Calculated properties

At the PBE+D3(BJ) level, the (11-20) surface of ordered Cs0.5K0.5Br (P-3m1) (9.4 Å slab) shows a calculated min. direct gap of 4.058 eV.
According to HSE06@PBE, the (11-20) surface of α-NaFeO2-type SrHfN2 (R-3m) (8.2 Å film) has a calculated min. direct gap of 1.480 eV.
According to r²SCAN, the (110) surface of trisodium bismuthide (Fm-3m) (16.1 Å slab) has a calculated min. direct gap of 0.163 eV. In experiments on Na3Bi (monolayer (single triple layer), (001) oriented, P63/mmc), the band gap is 0.44 eV (monolayer, film, 5 K, scanning tunnelling spectroscopy).
According to HSE06@PBE, 2H-tungsten(IV) telluride (P6_3/mmc) (remark: doubtful: the step to a band edge, which was taken from another method's bands, may not hold here) has a calculated min. direct gap of 1.441 eV.
At the HSE06@PBE level, the (001) surface of wolframite-type zinc tungsten oxide (10.0 Å slab) shows a calculated min. direct gap of 5.252 eV.
According to PBE0@PBE, the (11-20) surface of SnSiC2 (P63mc) (6.7 Å film) has a calculated min. direct gap of 2.081 eV.
At the HSE06@PBE level, a nanosheet of 3R-molybdenum(IV) telluride (2L) shows a calculated min. direct gap of 1.506 eV. As measured, bulk MoTe2 (P63/mmc) has a smallest direct gap of 1.06 eV (spectroscopic ellipsometry).
At the DFT-LDA level, a sheet of YInTe2Cl2 (Pc) (1 layer) shows a calculated min. direct gap of 1.703 eV.